First-principles data

Within DFT (PBEsol), CoN4Sc2Si [P-6m2] (remark: doubtful) is found to have a maximum site-projected spin moment of 1.084 Bohr magnetons. RuCuAl [Imma] was studied in DFT (PBEsol), where its volume per atom equals 13.8 Å³ per atom. Within SevenNet-l3i5 (machine-learned potential), Fe8Hf3Nb [P3m1] (-1.6% uniaxial deformation along [0001]) is found to have an E_strain of 2.108 meV per atom and a stress along the uniaxial loading direction (positive for tension) of -3.020 GPa. LiH [Fm-3m] (-1.5% uniaxial strain along [110]) was studied in DFT (r2SCAN), where its lowest ω_opt(Γ) (< 0 if imaginary) equals 580.3 cm-1. Within PBE+D3(BJ), ice VIII (H2O) [I41/amd] (sheared by +3.6% between the [110] and [001] axes) is found to have a hole effective mass m_h* harmonically averaged over directions of 3.506 m₀, an E_strain of 0.368 meV per atom and a shear stress of 0.516 GPa. Si6TaWZr [P2] (-1.5% uniaxial deformation along [010]) was studied in DFT (PBEsol), where its volume per atom equals 14.4 Å³ per atom. Within DFT (LDA), ZrTi [Pm-3m] (remark: without LO-TO splitting) is found to have a highest Γ-point phonon frequency of 209 cm-1. Within CHGNet 0.3.0 (machine-learned potential), GaN4Sc3 [R-3m] is found to have a volume per atom of 11.1 Å³ per atom. Within AM05, cubic H3Y is found to have a volume per atom of 8.3 Å³ per atom. As measured, H3Y (P-3c1) has a volume of 9.57 Å³/atom (diffraction). BCoPt [Ima2] was studied in DFT (PBEsol), where its formation enthalpy equals -0.12 eV atom⁻¹. Within SCAN, O2Zr [I41/amd] (constrained to the TiO2 lattice) (remark: doubtful) is found to have a hole effective mass m_h* harmonically averaged over directions of 0.898 m₀. Pb5STe4 [I4/mmm] was studied in DFT (PBE), where its hole effective mass m_h* harmonically averaged over directions equals 0.141 m₀. Within DFT (PBEsol), LaCuPb [P63/mmc] is found to have a formation enthalpy of -0.42 eV atom⁻¹. HgZnS2 [P3m1] (+3% biaxial strain in the (11-20) plane) was studied in PET-OMat-S (machine-learned potential), where its E_strain equals 12.52 meV per atom and its mean in-plane normal stress in the tension-positive convention equals 2.828 GPa. Within DFT (r2SCAN), BaO2 [Pnma] (remark: doubtful) is found to have an electron effective mass m* of 1.70 m₀. GeMo [P213] (constrained to the RuGe lattice) was studied in DFT (PBE), where its average DOS within approximately ±0.2 eV of the Fermi level equals 0.663 states/eV per atom. Within DFT (PBEsol), Si2CGe [Cm] (+1.2% biaxial strain in the (010) plane) is found to have an average DOS within approximately ±0.4 eV of the Fermi level of 0.214 states/eV per atom and a mean in-plane normal stress in the tension-positive convention of 1.913 GPa. CdO6Si2Zn [R3] (+4.5% equibiaxial strain in (0001)) was studied in DFT (r2SCAN), where its cell length a equals 5.049 angstrom, its length of lattice vector c equals 14.14 angstrom, its mass density equals 5.266 g/cc, its avg. NN distance r_NN equals 1.882 angstrom, its minimum distance from Si to its nearest neighbors equals 1.796 angstrom and its maximum first-shell bond length around silicon equals 1.910 angstrom. HfN3Zr2 [P-3m1] was studied in DFT (PBEsol), where its average DOS within approximately ±0.2 eV of the Fermi level equals 0.304 states/eV per atom. Within PET-OMat-S+D3(BJ) (machine-learned potential), Ga3InSe4 [P3m1] (+2% equibiaxial strain in (0001)) is found to have a volume per atom of 26.3 Å³ per atom. Within non-SCC DFTB (tight binding), wurtzite CSi (at 12 GPa, starting from the wurtzite structure) is found to have a volume per atom of 10.1 Å³ per atom. Experiment gives CSi (P63mc) at ambient pressure a volume of 10.34 Å³/atom (diffraction). Within EAM (force field), PtAu [R-3m] is found to have a relative energy vs. the Pm polymorph of 41.53 meV per atom. Within HSE06@PBE, LiGaO2 [Pna21] is found to have a calculated lowest direct bandgap of 4.841 eV. Experiment gives it a band gap of 5.6 eV (powder, optical band gap). orthorhombic perovskite BaO3Ti (-0.75% equibiaxial strain in (010)) was studied in DFT (PBEsol), where its total (electronic + ionic) dielectric constant equals 165.8. Experiment gives unstrained BaO3Ti (orthorhombic perovskite, Amm2) a static permittivity of 800 (213 to 268 K, approximate, below 100 MHz).